crystal  space group  system  observed  functional  remark  highest Γ-point phonon frequency [cm^-1]
Mg$_2$PbSiSb$_4$  I$\bar{4}$, No. 82  under biaxial strain of +0.8% in the (001) plane  -  PET-MAD-S 1.6+D3(BJ) (machine-learned potential)  without LO-TO splitting  330
Sn4Pb  I4/m  -  -  PET-OMat-S (machine-learned potential)  without LO-TO splitting  84
InAl2P2Sb  Cm  -  -  PBEsol  without LO-TO splitting  432
ordered Pd$_3$AuMg$_{1.5}$Cd$_{0.5}$  I4mm, No. 107  -  -  r²SCAN  without LO-TO splitting  279
BaSiN2  I-42d  +0.8% biaxial strain in the (110) plane  -  SOGGA11  without LO-TO splitting  998
Co$_4$Ti$_3$Mn  Im$\bar{3}$m, No. 229  -  -  r²SCAN  without LO-TO splitting  313
SrCu$_2$SiS$_3$Se  P1, No. 1  -  -  PBEsol  without LO-TO splitting  492
titanium(IV) sulfide (TiS$_2$)  P4$_2$/mnm, No. 136  -  -  PBEsol  without LO-TO splitting  402
HgPbF$_6$  R$\bar{3}$, No. 148  -  -  r²SCAN  without LO-TO splitting  520
CsCl-type cobalt monosilicide  Pm$\bar{3}$m, No. 221  -  CoSi (B20 cubic, P213): highest zone-centre phonon 423.4 cm⁻¹ (single crystal, 40 K, inelastic neutron scattering)  PET-OMat-S (machine-learned potential)  without LO-TO splitting  265
YZr$_2$B$_6$  P6/mmm, No. 191  -  -  MACE-MPA-0 (machine-learned potential)  without LO-TO splitting  737
W$_3$Si$_4$  I4/mmm, No. 139  under +2.25% shear between [110] and [001]  -  PET-OMat-S (machine-learned potential)  without LO-TO splitting  415
Ir3Si  I4/mcm  -  -  PET-OMAD-S (machine-learned potential)  without LO-TO splitting  419
InGaNSb  R3m, No. 160  -  -  PET-MAD-S 1.6 (machine-learned potential)  doubtful: it relaxed to a cell whose proportions differ from the given one's by over 8%; without LO-TO splitting  588
WMoPt4  P4/mmm  +1.6% uniaxial strain along [001]  -  EAM (force field)  without LO-TO splitting  180
ordered HfAuIn$_{0.25}$Ga$_{0.75}$  P$\bar{4}$3m, No. 215  at 3 GPa  -  PBEsol  without LO-TO splitting  203
alpha-tetrafluoromethane  C2/c, No. 15  at 1 GPa  -  r2SCAN+D3(BJ)  without LO-TO splitting  1297
A15 Fe  Pm-3n  +2.4% biaxial strain in the (001) plane  -  MEAM (force field)  without LO-TO splitting  395
Hf$_2$Ir$_2$BiSb  P$\bar{4}$m2, No. 115  -  -  PBEsol  without LO-TO splitting  190
Zr$_2$WRh  P4/mmm, No. 123  -  -  HSE06  without LO-TO splitting  239
ordered In$_{0.5}$Ga$_{0.5}$As$_{0.25}$Sb$_{0.75}$  P$\bar{4}$m2, No. 115  in the unit cell of In$_2$Al$_2$AsSb$_3$  -  HSE06  without LO-TO splitting  221
ZrTaNb  P3m1, No. 156  -  -  PET-OMat-S (machine-learned potential)  without LO-TO splitting  149
Ti$_2$IrSi$_2$  Immm, No. 71  -  -  PET-OMat-S (machine-learned potential)  without LO-TO splitting  529
K$_3$Br$_2$Cl  Cmcm, No. 63  -  -  r²SCAN  without LO-TO splitting  162